[PBEsol] β-NaN3 (remark: without LO-TO splitting): ω_max(Γ) = 2251 cm-1
[r2SCAN] L12 ScGa3 [Pm-3m], -2.25% biaxial strain in the (111) plane (remark: without LO-TO splitting): ω_max(Γ) = 279 cm-1
[PET-MAD-S 1.6 (machine-learned potential)] InScN2 [P3m1] (remark: without LO-TO splitting): ω_max(Γ) = 556 cm-1
[r2SCAN] OsRe3 [Pm-3n, no. 223] (remark: without LO-TO splitting): ω_max(Γ) = 254 cm-1
[PBEsol] antifluorite Li2S [Fm-3m, no. 225] (remark: without LO-TO splitting): ω_max(Γ) = 388 cm-1; vs measured: highest zone-centre phonon 373 cm⁻¹ (powder, Raman spectroscopy)
[PBEsol] CsCl-type RuZr (remark: without LO-TO splitting): ω_max(Γ) = 191 cm-1
[PBEsol] W2CSi [P-6m2, no. 187] (remark: without LO-TO splitting): ω_max(Γ) = 622 cm-1
[MEAM (force field)] B2 PdCu [Pm-3m], +2% uniaxial strain along [110], other dimensions held (remark: without LO-TO splitting): ω_max(Γ) = 177 cm-1